Computed values

* ScNbO4 [P2_1]: MACE-MPA-0 (machine-learned potential) Hill shear modulus 79.07 GPa, VRH Young's modulus 208.5 GPa, Poisson's ratio (Hill) 0.319, longitudinal sound speed in the polycrystalline material 7.760 km s⁻¹, speed of sound (shear waves, polycrystal) 4.005 km s⁻¹, θ_D from elastic constants 594.3 K
* Mo4S6SeTe [Pm], +1.5% [010]/[001] shear strain: PBE+D3(BJ) mean nearest-neighbour distance 2.437 Å, minimum distance from Se to its nearest neighbors 2.521 Å, longest Se–X distance (X = first-shell neighbor) 2.524 Å
* antiperovskite Ca3SnO [Pm-3m], +6.75% [001]/[110] shear strain: PBEsol softest optical mode frequency at q = 0 (negative if unstable) 94.68 cm-1
* MgZn4O5 [R3m]: revPBE+D3(BJ) ΔE_f -1.57 eV/atom
* Ni2GeSi [Pmc21], +3% biaxial strain in the (001) plane: PBE DOS at the Fermi level 0.326 states/eV per atom
* Bi4Ti3O12 [C2/m], at 4 GPa: PBE volume 12.8 Å³/atom [observed: Bi4Ti3O12 (Fmmm) at ambient pressure: volume 12.97 Å³/atom (diffraction)]
* hcp Al [P63/mmc], +1% biaxial strain in the (0001) plane, other dimensions held: PBEsol mean nearest-neighbour distance 2.856 Å, minimum distance from Al to its nearest neighbors 2.856 Å, longest Al–X distance (X = first-shell neighbor) 2.881 Å
* Fe2CoAl [P4/mmm]: PBEsol magnetic moment 1.36 μB/atom
* HfZrS2Se2 [Cm], +0.75% uniaxial strain along [001]: PBE (remark: doubtful) electron effective mass m* 0.49 m₀
* GaAlAsBi [Pmm2], -1% uniaxial strain along [001]: PBE strain energy per atom 0.503 meV atom⁻¹, σ (uniaxial, tension positive) -0.538 GPa
* W2CoAl5 [P4/mmm]: MACE-MPA-0 (machine-learned potential) softest optical mode frequency at q = 0 (negative if unstable) -65.84 cm-1
* Mg2AuAg [Fm-3m]: PBEsol (remark: without LO-TO splitting) highest optical phonon frequency at Γ 258 cm-1